DFT results

Compound; Space group; System; Functional; Remark; Average volume per atom [Å3/atom]; experimental value
FeMnNi₉Pt; P4mm, no. 99; +1% biaxial strain in the (110) plane; PBE; -; 11.7; -
NiRu₅Ta₂Ti₂; P4mm, no. 99; -; PBEsol; -; 14.3; -
Al₅InN₆; R3, no. 146; -; SevenNet-l3i5 (machine-learned potential); -; 11.4; -
Ge₇Pb₅; C2, no. 5; -; PET-OMat-S (machine-learned potential); doubtful: it relaxed to a cell whose proportions differ from the given one's by over 8%; 26.7; -
Al₂Cl₂Cu₂PSb; C2, no. 5; -0.8% biaxial strain in the (100) plane; PET-OMat-S (machine-learned potential); -; 25.6; -
O₂SnTi; R3̄m, no. 166; -; LDA; -; 15.2; -
WMo3S8; Imm2; -0.8% biaxial strain in the (010) plane; PBE+D3(BJ); -; 17.1; -
zinc-blende mercuric selenide; F4̄3m, no. 216; -0.75% biaxial strain in the (001) plane; r2SCAN; -; 29.4; unstrained HgSe (F-43m): volume = 28.15 Å³/atom (diffraction)
L12 Co₃Nb; -; -1% biaxial strain in the (001) plane; PET-OMAD-S (machine-learned potential); -; 11.4; -
L12-ordered Fe₃Pd; -; -; PBEsol; -; 12.4; volume = 13.91 Å³/atom (diffraction)
Li2PdO2; Immm; +2% biaxial strain in the (100) plane; PET-OMat-S (machine-learned potential); -; 11.0; unstrained Li2PdO2 (Immm): volume = 10.41 Å³/atom (diffraction)
Ti4Co7Ge3Si3; R3m; at 4 GPa; PBEsol; -; 12.1; -
In₃SSe₂; Cm, no. 8; +3% biaxial strain in the (001) plane; PBE+D3(BJ); -; 29.3; -
MnNiSb; I4̄m2, no. 119; -; MACE-MPA-0 (machine-learned potential); not the ground state; 17.3; MnNiSb (F-43m): volume = 17.16 Å³/atom (diffraction)
AlGa₂P₃; P3m1, no. 156; +1% biaxial strain in the (11-20) plane; GFN1-xTB (tight binding); -; 22.4; -
pyrochlore gadolinium stannate; -; -4.5% biaxial strain in the (001) plane; PET-OMat-S (machine-learned potential); -; 12.7; -
MoS₄W; Pmma, no. 51; at 3 GPa; GFN1-xTB (tight binding); -; 16.5; -
hexagonal yttrium oxide sulfide; P3̄m1, no. 164; -1% biaxial strain in the (11-20) plane; PET-OMat-S (machine-learned potential); -; 16.4; -
CaNiSi2O6; C2/c; -1% uniaxial strain along [001]; PBE; -; 11.2; unstrained CaNiSi2O6 (C2/c): volume = 10.88 Å³/atom (diffraction)
NiSi₂Ta; Pmn2₁, no. 31; -; AM05; -; 12.9; -
Ge3Si5; Amm2; -1% biaxial strain in the (100) plane; PBEsol; -; 20.6; -
GeO₃Sn; Pm3̄m, no. 221; -; vdW-DF-cx; -; 13.0; -
Cd₂MgO₄Zn; Cm, no. 8; at 15 GPa; PBEsol; -; 10.5; -
MoNbTaW₅; R3m, no. 160; -0.8% biaxial strain in the (0001) plane; r2SCAN; -; 16.2; -
AlB3N4; P-4m2; -; GFN1-xTB (tight binding); -; 7.2; -
VCo2Ge; Fm-3m; at 8 GPa; PBEsol; -; 11.1; -
RuPd2Ni3Si3; Amm2; -; revPBE; -; 12.9; -
Co2Cu3Al2; R3m; +1% biaxial strain in the (0001) plane; PBEsol; -; 12.2; -
C₅Hf₂Si₃; P3m1, no. 156; -; r2SCAN; -; 12.5; -
Cd₃HgTe₄; P3m1, no. 156; +0.5% biaxial strain in the (0001) plane; Stillinger-Weber (force field); -; 34.1; -
GeN₄Si₂; Pm, no. 6; +2% uniaxial strain along [010]; GFN1-xTB (tight binding); -; 11.9; -
CoFeMnNi; P2/m, no. 10; -1.5% biaxial strain in the (001) plane; MEAM (force field); -; 11.3; -